Simulation summary

Q: What does r2SCAN meta-GGA give for Hf$_{3}$CrN$_{4}$ (R$\bar{3}$m)?
A: The calculated electronic band gap is 0.00 eV.

Q: What does HSE06 hybrid DFT give for CsAsCl6 (F-43m) (on the lattice of CsVCl6)?
A: The VRH Poisson's ratio is 0.353, the longitudinal wave velocity of the polycrystalline aggregate is 1.769 km s⁻¹, the shear sound speed (polycrystalline) is 0.844 km s⁻¹ and the Debye temperature from elastic wave velocities is 85.95 K.

Q: What does DFT-LDA give for Cs$_{2}$TlI$_{3}$ (Immm)?
A: The hole effective mass (harmonic mean over directions) is 1.385 m_e.

Task: estimate the RPA@r2SCAN result for B$_{4}$PAsSb$_{2}$ (Pmm2).
Answer: enthalpy of formation 0.05 eV per atom

Experimentally, TiNi3 (P63/mmc) has a volume of 11.67 Å³/atom (diffraction).
Task: estimate the HSE06 hybrid DFT result for TiNi$_{3}$ (Pmmn).
Answer: average volume per atom 11.4 A^3/atom

Task: estimate the r2SCAN meta-GGA result for MgHg$_{2}$ZnTe$_{4}$ (R3m).
Answer: enthalpy of formation -0.29 eV per atom

Q: What does r2SCAN meta-GGA give for W$_{3}$TaS$_{2}$Se$_{4}$Te$_{2}$ (P3m1)?
A: The calculated electronic band gap is 0.00 eV.

In the lab, V (Im-3m) shows a band gap of 0 eV (a metal, no gap).
Task: estimate the HSE06 hybrid DFT result for V (Pm-3n).
Answer: calculated electronic band gap 0.00 eV

Q: What does HISS give for MnFeZn$_{4}$ (Immm) (+2.25% shear deformation between [100] and [001])?
A: The calculated electronic band gap is 0.00 eV.

Task: estimate the optB86b-vdW result for CaCu$_{2}$O$_{3}$ (Pmmn) (+1% biaxial strain parallel to (001)).
Answer: N(E) within ~0.4 eV of E$_{F}$ 0.292 states/eV per atom

Task: estimate the WC result for Sr$_{3}$Zn$_{4}$Si$_{2}$ (C2/m).
Answer: N(E) within ~0.2 eV of E$_{F}$ 0.405 states/eV per atom

Task: estimate the r2SCAN meta-GGA result for AlCo$_{2}$Cu$_{4}$ (P1).
Answer: N(E) within ~0.2 eV of E$_{F}$ 0.486 states/eV per atom, degree of spin polarisation around E$_{F}$ -40.14 % and maximum local spin moment 1.680 μB